Simulation summary

* vacancy-ordered double perovskite Rb₂SnCl₆, +3% uniaxial strain along [110], other dimensions held: PBEsol (remark: without LO-TO splitting) highest phonon wavenumber at q = 0 (without LO–TO splitting) 300 cm^-1 [expt.: unstrained Rb2SnCl6 (Fm-3m): highest zone-centre phonon = 318.2 cm⁻¹ (single crystal, 295 K, Raman)]